DFT results

GGA-PBEsol run on Y2ScNi9 [R-3m], at 6 GPa finished: a-axis length = 4.770 Å, c lattice constant = 23.74 Å, ρ_calc = 7.998 g/cm3, average nearest-neighbor distance = 2.467 Å, minimum distance from Ni to its nearest neighbors = 2.365 Å, maximum first-shell bond length around nickel = 3.067 Å
r²SCAN run on ordered Ge₂.₅Si₁.₅C₃ [#8], +1% biaxial strain in the (001) plane finished: a-axis length = 23.97 Å, cell length b = 3.280 Å, c lattice constant = 4.713 Å, ρ_calc = 4.747 g/cm3, average nearest-neighbor distance = 1.841 Å, minimum distance from Ge to its nearest neighbors = 1.979 Å
r²SCAN run on Pb₄GeS₅ [#79] finished: a-axis length = 9.292 Å, c lattice constant = 5.950 Å, ρ_calc = 6.863 g/cm3, average nearest-neighbor distance = 2.778 Å, minimum distance from Pb to its nearest neighbors = 2.924 Å, maximum first-shell bond length around lead = 3.059 Å
HSE06 run on Tl₃RbCs₂I₆ [#12], -1.2% biaxial strain in the (001) plane finished: a-axis length = 8.960 Å, cell length b = 15.51 Å, c lattice constant = 9.177 Å, ρ_calc = 4.754 g/cm3, average nearest-neighbor distance = 3.617 Å, minimum distance from Cs to its nearest neighbors = 3.823 Å
HSE06 run on scheelite-type MoSrO₄ [#88], at 8 GPa finished: a-axis length = 5.286 Å, c lattice constant = 11.57 Å, ρ_calc = 5.084 g/cm3, average nearest-neighbor distance = 1.880 Å, minimum distance from O to its nearest neighbors = 1.755 Å, maximum first-shell bond length around oxygen = 1.755 Å; vs measured: MoSrO4 (I41/a) at ambient pressure: density = 4.662 g/cm³ (298 K); MoSrO4 (scheelite type, I41/a) at ambient pressure: a = 5.38, c = 11.97 Å
r²SCAN run on Nb7Ni6 [R-3m] finished: a-axis length = 4.901 Å, c lattice constant = 26.79 Å, ρ_calc = 8.960 g/cm3, average nearest-neighbor distance = 2.555 Å, minimum distance from Nb to its nearest neighbors = 2.545 Å, maximum first-shell bond length around niobium = 3.145 Å
r²SCAN run on InCuCo [#107], at 8 GPa finished: a-axis length = 2.990 Å, c lattice constant = 8.843 Å, ρ_calc = 9.970 g/cm3, average nearest-neighbor distance = 2.512 Å, minimum distance from Cu to its nearest neighbors = 2.459 Å, maximum first-shell bond length around copper = 3.166 Å
HSE06+D3 run on GaInS₃ [#36] finished: a-axis length = 3.761 Å, cell length b = 19.51 Å, c lattice constant = 6.151 Å, ρ_calc = 4.132 g/cm3, average nearest-neighbor distance = 2.326 Å; vs measured: a = 3.811, b = 19.06, c = 6.194 Å (on the paper's own axes)
HSE06+D3 run on C₈H₆Br₄ [#2], at 6 GPa finished: a-axis length = 3.874 Å, cell length b = 6.856 Å, c lattice constant = 8.124 Å, ρ_calc = 3.360 g/cm3, average nearest-neighbor distance = 1.331 Å, minimum distance from C to its nearest neighbors = 1.078 Å; vs measured: C8H6Br4 (P-1): a = 4.354, b = 7.367, c = 8.714 Å (single crystal, 100 K, single-crystal X-ray diffraction, on the paper's own axes)
r²SCAN run on Co₃NiSi₈ [#65], -0.8% biaxial strain in the (001) plane finished: a-axis length = 7.474 Å, cell length b = 10.56 Å, c lattice constant = 3.784 Å, ρ_calc = 5.117 g/cm3, average nearest-neighbor distance = 2.284 Å, minimum distance from Co to its nearest neighbors = 2.277 Å
r2SCAN+rVV10 run on SnTiZrHfS₈ [#10] finished: a-axis length = 6.255 Å, cell length b = 3.595 Å, c lattice constant = 11.72 Å, ρ_calc = 4.366 g/cm3, average nearest-neighbor distance = 2.504 Å, interaxial angle β in the conventional cell = 90.59 degrees
r²SCAN run on Ga₂In [#139], +3% biaxial strain in the (001) plane finished: a-axis length = 3.483 Å
r²SCAN run on Ga₄Ni₄Ru₃FeMn₄ [#215] finished: a-axis length = 5.846 Å, ρ_calc = 9.078 g/cm3, average nearest-neighbor distance = 2.506 Å
HSE06+D3 run on HfS₃ [#63] finished: a-axis length = 5.075 Å, cell length b = 18.46 Å, c lattice constant = 3.578 Å, ρ_calc = 5.443 g/cm3, average nearest-neighbor distance = 2.314 Å, minimum distance from S to its nearest neighbors = 2.058 Å; vs measured: HfS3 (P21/m): density = 5.7 g/cm³
r²SCAN run on Ga₃As₂Sb [#157] finished: a-axis length = 7.108 Å, c lattice constant = 6.771 Å, ρ_calc = 5.388 g/cm3, average nearest-neighbor distance = 2.483 Å
rVV10 run on AsS [C2/m] finished: a-axis length = 12.91 Å, cell length b = 3.460 Å, c lattice constant = 4.381 Å, ρ_calc = 3.660 g/cm3, average nearest-neighbor distance = 2.338 Å, interaxial angle β in the conventional cell = 96.97 degrees; vs measured: AsS (realgar, P21/c): density = 3.59 g/cm³ (calculated from X-ray cell)